TiRu5 [Cmmm] by DFT (PBEsol) -> V/N 13.8 Å^3/atom
AlCuPt2 [P4/mmm] by DFT (LDA) -> V/N 13.3 Å^3/atom
C15 TaV2 [Fd-3m], +1.6% biaxial strain in the (111) plane by r2SCAN+D3(BJ)-ATM -> V/N 14.9 Å^3/atom [experiment: unstrained TaV2 (Fd-3m): volume = 15.29 Å³/atom (diffraction)]
GaAg5Ca [I-4m2] by DFT (PBEsol) -> V/N 18.5 Å^3/atom
SnPt4Zr [F-43m] by DFT (LDA) -> V/N 17.0 Å^3/atom
LiBC [P-6m2] by DFT (PBEsol) -> V/N 7.6 Å^3/atom
Zn2BeSe2Te [P3m1] by DFT (r2SCAN) -> V/N 22.7 Å^3/atom
PtHfSi [Pnma] by PET-OMAD-S (machine-learned potential) -> V/N 15.8 Å^3/atom [experiment: volume = 15.91 Å³/atom (diffraction)]